{"compound": "MgZn4CdO6", "space_group": "P3m1, #156", "method": "DFT (PBEsol)", "theoretical E_g (direct) [eV]": 0.327}
{"compound": "SnO2", "space_group": "P42/mnm", "system": "on the lattice of TiO2", "method": "GW (G0W0@LDA)", "theoretical E_g (direct) [eV]": 5.269, "measured": "SnO2 (P42/mnm): band gap = 3.5 eV (n-type electrode)"}
{"compound": "Ga3AlN4", "space_group": "P-43m", "system": "+3% biaxial strain in the (110) plane, other dimensions held", "method": "DFT (PBE)", "theoretical E_g (direct) [eV]": 1.511, "measured": "Ga3AlN4 (alloy, P63mc): band gap = 3.95 eV (film, 106 nm, 300 K, spectroscopic ellipsometry)"}
{"compound": "BaCdMgTeO6", "space_group": "F-43m, #216", "method": "HSE06@PBE", "theoretical E_g (direct) [eV]": 1.880}
{"compound": "In2PAs", "space_group": "P-4m2", "system": "+1.5% uniaxial strain along [001]", "method": "B3LYP", "theoretical E_g (direct) [eV]": 1.030}
{"compound": "GeSi2C3", "space_group": "P3m1, #156", "method": "HSE06 hybrid DFT", "theoretical E_g (direct) [eV]": 4.277}
{"compound": "ZnSc2O4", "space_group": "Fd-3m", "system": "+1% biaxial strain in the (001) plane", "method": "r2SCAN+D3(BJ)", "theoretical E_g (direct) [eV]": 3.649}
{"compound": "GaP", "space_group": "Fmm2, #42", "method": "PBE0", "theoretical E_g (direct) [eV]": 2.540, "measured": "GaP (F-43m): smallest direct gap = 2.78 eV (298 K, at zone centre)"}
{"compound": "w-BN", "system": "+1.5% biaxial strain parallel to (0001), zero out-of-plane strain", "method": "non-SCC DFTB (tight binding)", "theoretical E_g (direct) [eV]": 8.410, "measured": "BN (hexagonal layered, P63/mmc): smallest direct gap = 6.36 eV (film, 300 K, photocurrent excitation spectroscopy)"}
{"compound": "rock-salt NaBr", "method": "HSE03", "theoretical E_g (direct) [eV]": 5.176, "measured": "band gap = 7.5 eV (rock-salt, approximate)"}
{"compound": "HfSSe", "space_group": "P3m1, #156", "system": "+2% [11-20] uniaxial strain", "method": "PBE+D3(BJ)", "theoretical E_g (direct) [eV]": 1.427}
{"compound": "HT-clinoenstatite MgSiO3", "system": "-2% [001] uniaxial strain", "method": "PBEsol0", "theoretical E_g (direct) [eV]": 7.122, "measured": "unstrained MgSiO3 (enstatite, Pbca): band gap = 8.8 eV (300 K, normal-incidence specular reflectance)"}